DFT results

In experiments on CsF (NaCl structure, Fm-3m), the Poisson's ratio is 0.323 (polycrystal, 298 K, Voigt-Reuss-Hill average of single-crystal constants, from single-crystal elastic constants). DFT (PBEsol) gives CsCl-type caesium fluoride (Pm-3m) a Poisson's ratio from the Hill-averaged bulk and shear moduli of 0.344.
Experiment gives CsBr (Pm-3m) a Poisson's ratio of 0.27 (isotropic value compiled from measured elastic data), a longitudinal speed of sound of 2.491 km/s (CsCl type, single crystal, 286 K, Hill average of single-crystal constants, ultrasonic pulse), a transverse speed of sound of 1.413 km/s (CsCl type, single crystal, 286 K, Hill average of single-crystal constants, ultrasonic pulse) and a Debye temperature of 119 K. r2SCAN meta-GGA predicts that CsCl-type CsBr (Pm-3m) has a Poisson's ratio from the Hill-averaged bulk and shear moduli of 0.247, a polycrystalline P-wave velocity of 2.537 km s⁻¹, a transverse elastic wave velocity in the polycrystal of 1.471 km s⁻¹ and a ΘD (elastic) of 141.5 K.
DFT (PBE) predicts that rock-salt scandium monoarsenide has a Poisson's ratio from the Hill-averaged bulk and shear moduli of 0.239, a polycrystalline P-wave velocity of 5.731 km s⁻¹, a transverse elastic wave velocity in the polycrystal of 3.356 km s⁻¹ and a ΘD (elastic) of 403.6 K.
DFT (PBE) gives SnSi7 (P-43m) a Poisson's ratio from the Hill-averaged bulk and shear moduli of 0.223, a Vickers hardness (empirical model) of 8.065 GPa, a polycrystalline P-wave velocity of 7.112 km s⁻¹, a transverse elastic wave velocity in the polycrystal of 4.248 km s⁻¹ and a ΘD (elastic) of 498.7 K.
In experiments on Si (Fd-3m), the Poisson's ratio is 0.27 (single crystal, in (100) plane), the microindentation hardness is 1150 kgf/mm², the longitudinal speed of sound is 9050 m/s (average value), the transverse speed of sound is 5.5 km/s and the Debye temperature is 630 K (approximate value). WC gives diamond cubic elemental silicon a Poisson's ratio from the Hill-averaged bulk and shear moduli of 0.231, a Vickers hardness (empirical model) of 9.302 GPa, a polycrystalline P-wave velocity of 8.713 km s⁻¹, a transverse elastic wave velocity in the polycrystal of 5.152 km s⁻¹ and a ΘD (elastic) of 625.0 K.
Measurements on ZnO (P63mc) find a Poisson's ratio of 0.35, a longitudinal speed of sound of 6.4 km/s (300 K), a transverse speed of sound of 2945 m/s, or 2.945 km/s (single crystal, thickness shear mode) and a Debye temperature of 416 K. DFT (PBE) predicts that B1 zinc monoxide has a Poisson's ratio from the Hill-averaged bulk and shear moduli of 0.336, a polycrystalline P-wave velocity of 6.081 km s⁻¹, a transverse elastic wave velocity in the polycrystal of 3.023 km s⁻¹ and a ΘD (elastic) of 465.1 K.
DFT (PBE) gives cubic GeZrO3 (Pm-3m) a Poisson's ratio from the Hill-averaged bulk and shear moduli of 0.313, a polycrystalline P-wave velocity of 7.095 km s⁻¹, a transverse elastic wave velocity in the polycrystal of 3.702 km s⁻¹ and a ΘD (elastic) of 509.1 K.
r2SCAN meta-GGA gives TiGe (F-43m) (on the lattice of SnGe) a Poisson's ratio from the Hill-averaged bulk and shear moduli of 0.435, a polycrystalline P-wave velocity of 3.397 km s⁻¹, a transverse elastic wave velocity in the polycrystal of 1.153 km s⁻¹ and a ΘD (elastic) of 127.4 K.
As measured, GeTe (R3m) has a Poisson's ratio of 0.27 (resonant ultrasound spectroscopy at room temperature), a longitudinal speed of sound of 2.98 km/s (polycrystal, 300 K, resonant ultrasound), a transverse speed of sound of 1.8 km/s (polycrystal, resonant ultrasound spectroscopy) and a Debye temperature of 166 K (calorimetric, from liquid-helium-range heat capacity). DFT-LDA predicts that rock-salt germanium(II) telluride has a Poisson's ratio from the Hill-averaged bulk and shear moduli of 0.171, a polycrystalline P-wave velocity of 4.348 km s⁻¹, a transverse elastic wave velocity in the polycrystal of 2.738 km s⁻¹ and a ΘD (elastic) of 304.7 K.
Experiment gives SrTiO3 (Pm-3m) a Poisson's ratio of 0.226 (perovskite, cubic, 298 K, Hill average of single-crystal constants, ultrasonic pulse), a longitudinal speed of sound of 8.03 km/s (perovskite, isotropic aggregate), a transverse speed of sound of 4.778 km/s (perovskite, cubic, 298 K, Hill average of single-crystal constants, ultrasonic pulse) and a Debye temperature of 515 K (from heat capacity below 9 K, on a single crystal). DFT (PBEsol) gives cubic SrTiO3 (Pm-3m) a Poisson's ratio from the Hill-averaged bulk and shear moduli of 0.238, a polycrystalline P-wave velocity of 8.141 km s⁻¹, a transverse elastic wave velocity in the polycrystal of 4.773 km s⁻¹ and a ΘD (elastic) of 691.4 K.
DFT (PBEsol) gives cubic Ba2FeTeO6 (Fm-3m) a Poisson's ratio from the Hill-averaged bulk and shear moduli of 0.279, a polycrystalline P-wave velocity of 5.996 km s⁻¹, a transverse elastic wave velocity in the polycrystal of 3.320 km s⁻¹ and a ΘD (elastic) of 461.0 K.
In the lab, PbS (Fm-3m) shows a Poisson's ratio of 0.267 (treated as isotropic solid), a longitudinal speed of sound of 3.75 km/s (298 K), a transverse speed of sound of 1910 m/s, or 1.91 km/s (NaCl type) and a Debye temperature of 225 K (NaCl type, calorimetric). DFT (PBE) predicts that galena (lead monosulfide) has a Poisson's ratio from the Hill-averaged bulk and shear moduli of 0.260, a polycrystalline P-wave velocity of 3.571 km s⁻¹, a transverse elastic wave velocity in the polycrystal of 2.034 km s⁻¹ and a ΘD (elastic) of 224.1 K.
WC gives MgTe (F-43m) a Poisson's ratio from the Hill-averaged bulk and shear moduli of 0.358, a polycrystalline P-wave velocity of 3.697 km s⁻¹, a transverse elastic wave velocity in the polycrystal of 1.740 km s⁻¹ and a ΘD (elastic) of 181.1 K.
DFT (PBEsol) predicts that full-Heusler AlTaFe2 (Fm-3m) has a Poisson's ratio from the Hill-averaged bulk and shear moduli of 0.244, a polycrystalline P-wave velocity of 6.423 km s⁻¹, a transverse elastic wave velocity in the polycrystal of 3.740 km s⁻¹ and a ΘD (elastic) of 532.5 K.
DFT (PBE) gives ZrPtSn (F-43m) a Poisson's ratio from the Hill-averaged bulk and shear moduli of 0.296, a polycrystalline P-wave velocity of 4.624 km s⁻¹, a transverse elastic wave velocity in the polycrystal of 2.490 km s⁻¹ and a ΘD (elastic) of 296.1 K.
DFT (PBE) predicts that cubic indium trifluoride (InF3) (Pm-3m) has a Poisson's ratio from the Hill-averaged bulk and shear moduli of 0.323.
When NbN (Fm-3m) is measured, the Poisson's ratio is 0.26 (sound velocity) and the Debye temperature is 363 K (calorimetric, heat capacity). When NbN (hexagonal epsilon-NbN, P63/mmc) is measured, the longitudinal speed of sound is 8.77 km/s (ceramic, 300 K, ultrasonic interferometry) and the transverse speed of sound is 4.91 km/s (ceramic, 300 K, ultrasonic interferometry). DFT (PBEsol) gives NbN (Fm-3m) a Poisson's ratio from the Hill-averaged bulk and shear moduli of 0.321, a polycrystalline P-wave velocity of 7.830 km s⁻¹, a transverse elastic wave velocity in the polycrystal of 4.022 km s⁻¹ and a ΘD (elastic) of 612.6 K.
PBE+D3(BJ) predicts that FeSe2 (P63/mmc) has a Poisson's ratio from the Hill-averaged bulk and shear moduli of 0.291.
DFT (PBEsol) predicts that Ca3TaO4 (Pm-3m) has a Poisson's ratio from the Hill-averaged bulk and shear moduli of 0.255, a polycrystalline P-wave velocity of 6.653 km s⁻¹, a transverse elastic wave velocity in the polycrystal of 3.814 km s⁻¹ and a ΘD (elastic) of 546.9 K.
In the lab, CaTiO3 (Pnma) shows a Debye temperature of 750 K (calorimetric, from low-temperature heat capacity). In the lab, CaTiO3 (orthorhombic, Pnma) shows a transverse speed of sound of 5.07 km/s (polycrystal). In the lab, CaTiO3 (perovskite, Pnma) shows a Poisson's ratio of 0.25 and a longitudinal speed of sound of 8.84 km/s (isotropic aggregate). r2SCAN meta-GGA gives cubic calcium titanium trioxide (Pm-3m) a Poisson's ratio from the Hill-averaged bulk and shear moduli of 0.251, a polycrystalline P-wave velocity of 9.413 km s⁻¹, a transverse elastic wave velocity in the polycrystal of 5.430 km s⁻¹ and a ΘD (elastic) of 796.8 K.
In the lab, HfC (Fm-3m) shows a Poisson's ratio of 0.17 (298 K). DFT (PBEsol) predicts that zinc-blende hafnium(IV) carbide has a Poisson's ratio from the Hill-averaged bulk and shear moduli of 0.437.
Experimentally, unstrained InN (wurtzite, P63mc) has a Debye temperature of 660 K (calorimetric, calorimetry). DFT (PBE) gives B1 indium mononitride (constrained to the ZrN lattice) a Poisson's ratio from the Hill-averaged bulk and shear moduli of 0.273, a polycrystalline P-wave velocity of 6.564 km s⁻¹, a transverse elastic wave velocity in the polycrystal of 3.667 km s⁻¹ and a ΘD (elastic) of 528.8 K.
rVV10 gives PdSe2 (Pa-3) (started as Pbca) a Poisson's ratio from the Hill-averaged bulk and shear moduli of 0.404, a polycrystalline P-wave velocity of 3.905 km s⁻¹, a transverse elastic wave velocity in the polycrystal of 1.569 km s⁻¹ and a ΘD (elastic) of 191.2 K.
DFT-LDA predicts that vacancy-ordered double perovskite cesium chlorostannate has a Poisson's ratio from the Hill-averaged bulk and shear moduli of 0.281, a polycrystalline P-wave velocity of 2.875 km s⁻¹, a transverse elastic wave velocity in the polycrystal of 1.585 km s⁻¹ and a ΘD (elastic) of 173.3 K.
r2SCAN meta-GGA gives cubic Ti4CN3 (Pm-3m) (at 7.5 GPa) a Poisson's ratio from the Hill-averaged bulk and shear moduli of 0.212, a polycrystalline P-wave velocity of 10.73 km s⁻¹, a transverse elastic wave velocity in the polycrystal of 6.491 km s⁻¹ and a ΘD (elastic) of 1013 K.
DFT (PBE) gives CsCl-type ruthenium monosilicide (Pm-3m) a Poisson's ratio from the Hill-averaged bulk and shear moduli of 0.316, a polycrystalline P-wave velocity of 6.849 km s⁻¹, a transverse elastic wave velocity in the polycrystal of 3.549 km s⁻¹ and a ΘD (elastic) of 507.5 K.
Experiment gives CeO2 (Fm-3m) a Poisson's ratio of 0.311 (cubic), a longitudinal speed of sound of 6.357 km/s (cubic fluorite, ceramic, ultrasonic time of flight in Paris-Edinburgh press), a transverse speed of sound of 3.39 km/s (cubic fluorite, ceramic, ultrasonic time of flight in Paris-Edinburgh press) and a Debye temperature of 455 K (polycrystal, calorimetric, T^3 term of the heat capacity below 10 K). vdW-DF-cx+U gives ceria (CeO2) (Fm-3m) a Poisson's ratio from the Hill-averaged bulk and shear moduli of 0.318, a polycrystalline P-wave velocity of 6.591 km s⁻¹, a transverse elastic wave velocity in the polycrystal of 3.407 km s⁻¹ and a ΘD (elastic) of 476.5 K.
In the lab, ScN (Fm-3m) shows a Debye temperature of 721 K. WC predicts that cubic scandium(III) nitride has a Poisson's ratio from the Hill-averaged bulk and shear moduli of 0.188, a polycrystalline P-wave velocity of 9.986 km s⁻¹, a transverse elastic wave velocity in the polycrystal of 6.190 km s⁻¹ and a ΘD (elastic) of 908.3 K.
In the lab, Cu2O (Pn-3m) shows a Poisson's ratio of 0.454 (single crystal, ultrasonic) and a longitudinal speed of sound of 4.5 km/s (single crystal). DFT (PBEsol) gives cubic red copper oxide (Cu2O) (Pn-3m) a Poisson's ratio from the Hill-averaged bulk and shear moduli of 0.478 and a polycrystalline P-wave velocity of 4.683 km s⁻¹.
Measurements on CuO (C2/c) find a Poisson's ratio of 0.31 (polycrystal, measured elastic data extrapolated to full density) and a Debye temperature of 390 K (calorimetric, low-temperature heat capacity). DFT (PBE) predicts that rock-salt copper monoxide (remark: doubtful) has a Poisson's ratio from the Hill-averaged bulk and shear moduli of 0.409, a polycrystalline P-wave velocity of 5.693 km s⁻¹, a transverse elastic wave velocity in the polycrystal of 2.232 km s⁻¹ and a ΘD (elastic) of 354.8 K.
DFT-LDA gives cubic cesium cadmium tribromide a Poisson's ratio from the Hill-averaged bulk and shear moduli of 0.300, a polycrystalline P-wave velocity of 3.296 km s⁻¹, a transverse elastic wave velocity in the polycrystal of 1.762 km s⁻¹ and a ΘD (elastic) of 184.7 K.
DFT (PBEsol) gives antifluorite K2O (Fm-3m) a Poisson's ratio from the Hill-averaged bulk and shear moduli of 0.303, a polycrystalline P-wave velocity of 4.527 km s⁻¹, a transverse elastic wave velocity in the polycrystal of 2.408 km s⁻¹ and a ΘD (elastic) of 289.0 K.